zeta′-Au₅Sn by PW91 -> atomic volume 19.0 Å³ per atom; vs lab value: volume 17.88 Å³/atom (diffraction)